Calculated properties

Cs2Pt2NiSe4(1 1 0) surface [Fmmm], 5.7 Å thick layer
functional: HSE06
theoretical minimum direct band gap: 0.603 eV

Pb5SSe2Te2 [Immm]
functional: GW (G₀W₀@r2SCAN)
theoretical minimum direct band gap: 0.720 eV

Ba2GaSnAs [P21/m]
functional: HSE06
theoretical minimum direct band gap: 0.599 eV

Na2CdTiO4 [I-4]
functional: MS-PBEl
theoretical minimum direct band gap: 3.700 eV

CaC4O4(1 1 0) surface [I41/amd], 9.7 Å thick layer
functional: HISS
theoretical minimum direct band gap: 5.788 eV

Sr2Sc2O5 [C2/m]
functional: HISS
theoretical minimum direct band gap: 6.038 eV

Ba2SrS3, (100) surface slab, thickness ≈ 11 Å, indexed as {110} in the underlying cubic cell, Ca substituted for the outermost Ba
functional: HISS
theoretical minimum direct band gap: 2.956 eV

KHS [Cmcm], (100) surface, 9.3 Å film
functional: WC
theoretical minimum direct band gap: 3.212 eV

LaYO4(0 1 0) surface [Cm], 5.9 Å thick layer
functional: HISS
theoretical minimum direct band gap: 4.473 eV

Al3PAs2(10-10) surface [P63mc], 6.9 Å thick layer
functional: HSEsol
theoretical minimum direct band gap: 2.496 eV

W2Mo3S2Se8 [Cm], freestanding sheet, thickness of 2 layers
functional: OFR2
theoretical minimum direct band gap: 1.477 eV

AgGaSTe [Cc], (010) surface, 12.7 Å film
functional: HSE06
theoretical minimum direct band gap: 2.165 eV

Sn2Ge3Se2Te3(11-20) surface [R3m], 4.2 Å thick layer
functional: SCAN
theoretical minimum direct band gap: 1.028 eV

Zn5S2SeTe2 [R3m]
functional: HSE06
theoretical minimum direct band gap: 1.279 eV

SrPO3F(0 0 1) surface [P21/c], 3.4 Å thick layer
functional: HSE06
theoretical minimum direct band gap: 6.239 eV

Rb2PBr5 [I4mm], (100) surface, 15.4 Å film
functional: PBEsol
theoretical minimum direct band gap: 2.413 eV

BiSO3F [P21/m]
functional: PBEsol
theoretical minimum direct band gap: 3.127 eV

In2AlPSb2(1 0 0) surface [I-4m2], 8.8 Å thick layer
functional: LDA
theoretical minimum direct band gap: 0.741 eV

BeCd4SSe4 [R3m], (11-20) surface, 4.1 Å film
functional: HSE06
theoretical minimum direct band gap: 3.080 eV

Mg2Cd3Te5 [Imm2]
functional: TPSS
theoretical minimum direct band gap: 1.533 eV
experiment: Cd0.6Mg0.4Te (alloy, F-43m): band gap = 2.35 eV (film, 5 K)

Sr2TiPtO6(1 0 0) surface [I4/m], 11.0 Å thick layer
functional: r2SCAN
theoretical minimum direct band gap: 0.900 eV

NaAgCdSe2(11-20) surface [P3m1], 6.5 Å thick layer
functional: HSE06
theoretical minimum direct band gap: 2.485 eV

SrPb2O2Cl2 [C2/m], freestanding sheet, 1-layer-thick film
functional: rVV10
theoretical minimum direct band gap: 2.958 eV

Cd4HgSe5 [I-4m2], (100) surface, 4.3 Å film
functional: HSEsol
theoretical minimum direct band gap: 2.461 eV

SrYAgSTe2 [Cmcm], (010) surface, 14.3 Å film
functional: HSE06
theoretical minimum direct band gap: 1.678 eV

CsNaCd2Sb2(11-20) surface [P-3m1], 7.3 Å thick layer
functional: HSE06
theoretical minimum direct band gap: 0.552 eV

KTlCdSnTe4 [I222]
functional: r2SCAN+SOC
theoretical minimum direct band gap: 1.259 eV

γ-PdCl2, freestanding sheet, 1-layer-thick film
functional: r2SCAN+rVV10
theoretical minimum direct band gap: 1.470 eV

CaAuP(11-20) surface [P63/mmc], 8.5 Å thick layer
functional: PBEsol
theoretical minimum direct band gap: 0.697 eV

KNOF2 [Pnma]
functional: HSE06
theoretical minimum direct band gap: 5.096 eV

SrPS4(0 0 1) surface [P-1], 14.9 Å thick layer
functional: r2SCAN
theoretical minimum direct band gap: 2.896 eV

HgBiAs(11-20) surface [R3m], 10.0 Å thick layer
functional: r2SCAN
theoretical minimum direct band gap: 0.742 eV